When Ba3V2O8 (barium orthovanadate) (R-3m) is calculated with PET-MAD, harmonic, on a structure that the potential relaxed and DFT didn't (remark: without LO-TO splitting), the top zone-centre optical mode is 848 cm^-1. We ran DFT-r2SCAN on LiNiPO4 (lithium nickel phosphate) (Pnma) (remark: without LO-TO splitting) and found that its top zone-centre optical mode is 1134 cm^-1. When CsCl-type cesium bromide (Pm-3m) is calculated with BEEF-vdW (remark: without LO-TO splitting), the top zone-centre optical mode is 54 cm^-1. Measurements on it find a highest zone-centre phonon of 76.39 cm⁻¹ (measured phonon dispersion). When zincblende aluminum phosphide is calculated with revTPSS (remark: without LO-TO splitting), the top zone-centre optical mode is 431 cm^-1. In the lab, AlP (F-43m) shows a zone-centre TO phonon of 54.5 meV (zincblende). We ran rev-vdW-DF2 on cubic zirconia (Fm-3m) (remark: without LO-TO splitting) and found that its top zone-centre optical mode is 563 cm^-1. Experiment gives ZrO2 (monoclinic, P21/c) a highest zone-centre phonon of 753 cm⁻¹ (powder, Raman spectroscopy). We ran BEEF-vdW on ZrS3 (zirconium trisulfide) (P21/m) (remark: without LO-TO splitting) and found that its top zone-centre optical mode is 526 cm^-1. In the lab, it shows a highest zone-centre phonon of 525 cm⁻¹ (Raman). We ran vdW-DF3-opt2 on Ba2CuTeO6 (C2/m) (remark: without LO-TO splitting) and found that its top zone-centre optical mode is 642 cm^-1. We ran DFT-r2SCAN on BiTeI (bismuth telluroiodide) (P3m1) (remark: without LO-TO splitting) and found that its top zone-centre optical mode is 150 cm^-1. In experiments on it, the highest zone-centre phonon is 150 cm⁻¹ (trigonal layered ambient-pressure phase, single crystal, polarised Raman spectroscopy).